First-principles data

At the r²SCAN+U level, RbKMnF₆ (space group F4̄3m) shows a heat of formation of -2.93 eV atom⁻¹. At the HSE06 hybrid DFT level, Lu₁₀O₁₁(SeO₃)₄ (space group C2/c) shows a volume of 14.2 A^3/atom. At the r2SCAN meta-GGA level, ErPt₂Au (space group P4/mmm) shows a density of 17.97 g/cm3, a ΔE vs. competing phases of 9 meV atom⁻¹ and a density of states at the Fermi level of 0.19 per eV per atom. At the HSE06 hybrid DFT level, POI₃ (space group R3m) shows a calculated electronic band gap of 2.32 eV. Measurements on HgIn2Se4 (I-4) find a band gap of 1.58 eV (experimental column of Table 2). At the HSE06 hybrid DFT level, HgIn₂Se₄ (space group P3m1) shows a calculated electronic band gap of 0.00 eV. According to r²SCAN+U, LiFe₃O₆ (space group P3̄1m) (remark: the magnetic order is undecided) has a magnetic moment per atom of 0.00 μ_B/atom. According to r2SCAN meta-GGA, LiCaSn (space group P6̄m2) has a shear modulus of 29 GPa and a Young's modulus (Y) of 68 GPa. According to r²SCAN+U, Rb₃Co₂O₅ (space group Ama2) has a density of 3.80 g/cm3 and a ΔE vs. competing phases of 32 meV atom⁻¹. At the r²SCAN+U level, Na₂Mn₃O₇ (space group P1̄) shows a bulk modulus B of 92 GPa. According to r2SCAN meta-GGA, TcCo₃ (space group P6₃/mmc) has a heat of formation of 0.14 eV atom⁻¹. According to r2SCAN meta-GGA, Ni4SnGe (space group Pmn21) has a heat of formation of -0.15 eV atom⁻¹. According to r2SCAN meta-GGA, KMn₂AsS (space group Cmcm) has a ΔE vs. competing phases of -31 meV atom⁻¹. At the GGA-PBE level, NiBeSi (space group Pnma) (no spin) shows a heat of formation of -0.31 eV atom⁻¹. According to r2SCAN meta-GGA, Li₂Be₃GeN₄ (space group C2/m) has a shear modulus of 83 GPa and a Young's modulus (Y) of 203 GPa. At the r2SCAN meta-GGA level, Mg₂Fe(CN)₆ (space group P3̄1m) shows an α_V/3 at 300 K (r2SCAN, full QHA) of 9.7 ppm/K and a proportion of the expansion from positive-γ modes canceled by negative-γ modes at 300 K in r²SCAN of 8 %. At the r2SCAN meta-GGA level, CaPbF₄ (space group I4₁/amd) shows a heat of formation of -3.38 eV atom⁻¹.